Simulation summary

lithium nitride hydride (I4_1/a) / GGA-PBE / atomic volume 9.7 Å³ per atom; vs experimental value: volume 9.79 Å³/atom (293 K, diffraction)
Ta-Ir-Sn compound TaIrSn (F-43m) / r2SCAN+rVV10 / E_f -0.61 eV atom⁻¹
monoclinic TlGaS2 (C2/c) / DD-RSH-CAM with spin-orbit coupling / theoretical energy band gap 2.43 eV; vs experimental value: band gap 2.46 eV (monoclinic layered, 300 K)
LiB2PN4 (I-4) / a learned potential, on a structure that the potential relaxed and DFT didn't / MLIP-relaxed volume (no DFT relaxation) 7.03 Å³ per atom / MLIP formation energy (MLIP-relaxed structure, no DFT relaxation) -0.861 eV atom⁻¹ / MLIP energy above competing phases (MLIP-relaxed structure, no DFT relaxation) 262 meV/atom
magnesium aluminum telluride MgAl2Te4 (I-4) / r²SCAN / net magnetization 0.00 Bohr magnetons per atom
Ruddlesden-Popper Ba2SnO4 (I4/mmm) / HSE / theoretical direct gap Eg^dir 4.81 eV / theoretical band gap in the presence of spin-orbit coupling 4.45 eV / crystal density 6.64 g/cm3 / decomposition energy (negative if stable) -31 meV/atom; vs experimental value: Ba2SnO4 (I4/mmm): density 6.4 g/cm³ (nanostructure, experimental, nanocrystalline powder, hydrostatic in toluene)
calcium manganese tin germanide Ca3Mn3Sn2Ge (P-62m) / r²SCAN (remark: the magnetic order is undecided) / net magnetization 0.00 Bohr magnetons per atom
iridium monoboride (P6_3/mmc) / r²SCAN / bulk modulus B 335 GPa
alpha-chromium oxyhydroxide (R3m) / r2SCAN+rVV10 / maximum local magnetic moment 2.38 Bohr magnetons / net magnetization 0.00 T / lowest energy among non-FM spin configurations, referenced to FM -15 meV per magnetic atom
GaPN2 (I-42d) / r²SCAN / atomic volume 12.0 Å³ per atom
monoclinic wolframite scandium niobate / r2SCANh / theoretical direct gap Eg^dir 4.97 eV / crystal density 4.84 g/cm3 / decomposition energy (negative if stable) -58 meV/atom; vs experimental value: band gap 4.8 eV (monoclinic wolframite-type, powder, UV-vis diffuse reflectance)
Mn2TlSbTe (P4mm) / r²SCAN / net magnetization 0.00 Bohr magnetons per atom
BaAu2Se2 (C2/m) / r2SCAN+rVV10 / crystal density 8.39 g/cm3 / decomposition energy (negative if stable) 46 meV/atom / E_coh per atom 4.00 eV atom⁻¹
titanium vanadium manganese arsenide Ti2VMnAs2 (P-4m2) / r²SCAN / crystal density 6.55 g/cm3 / decomposition energy (negative if stable) 56 meV/atom / E_coh per atom 4.60 eV atom⁻¹ / DOS at the Fermi level 0.75 per eV per atom
MoRu3Ga2 (P-3m1) / r²SCAN / E_f -0.28 eV atom⁻¹
sodium copper iron selenide NaCuFe2Se4 (Cm) / r2SCAN+rVV10 / E_f -0.52 eV atom⁻¹
Ca3Fe2O5Cl2 (I4/mmm) / r2SCAN+U / maximum local magnetic moment 3.77 Bohr magnetons / net magnetization 0.00 T / lowest energy among non-FM spin configurations, referenced to FM -323 meV per magnetic atom
cesium thallium iodide CsTl4I5 (P4/mmm) / HSE / theoretical energy band gap 2.51 eV
lutetium oxyiodide (R-3m) / r2SCAN+rVV10 / net magnetization 0.00 Bohr magnetons per atom
RuOF3 (Cmcm) / r2SCAN+rVV10 / net magnetization 0.00 Bohr magnetons per atom
C3HS2Cl3 (P-1) / r2SCAN+D4 / crystal density 2.01 g/cm3 / decomposition energy (negative if stable) 178 meV/atom
YbO (Fm-3m) / GGA-PBE / atomic volume 14.0 Å³ per atom; vs experimental value: volume 14.35 Å³/atom (diffraction)
RbCuFeF7 (C2) / r2SCAN+U / atomic volume 14.9 Å³ per atom
manganese tungsten nitride MnWN2 (P6_3/mmc) / r²SCAN / bulk modulus B 275 GPa
Mn-Ni-Al compound Mn2Ni2Al (I4/mmm) / r²SCAN / maximum local magnetic moment 3.59 Bohr magnetons / net magnetization 0.00 T / Fermi-level spin polarization magnitude 0.0 % / lowest energy among non-FM spin configurations, referenced to FM -130.5 meV per magnetic atom
PrThSbTe (F-43m), no spin / r2SCAN+rVV10 / E_f -1.23 eV atom⁻¹
chromium cobalt boride Cr2CoB2 (Immm), no spin / r²SCAN / atomic volume 8.6 Å³ per atom
BaGeB2O6 (P1) / HSE / theoretical direct gap Eg^dir 6.64 eV
CdCl2-type NiCl2 (R-3m) / r2SCAN+U+rVV10 / atomic volume 19.9 Å³ per atom; vs experimental value: volume 20.31 Å³/atom (diffraction)
LiGeBO3 (P2_1) / HSE / atomic volume 13.7 Å³ per atom
lithium nickel titanium oxide Li2Ni2TiO5 (C2/c) / r2SCAN+U / theoretical direct gap Eg^dir 2.96 eV
hafnium osmium platinum antimonide Hf2OsPtSb2 (I-42d) / HSE / theoretical energy band gap 1.46 eV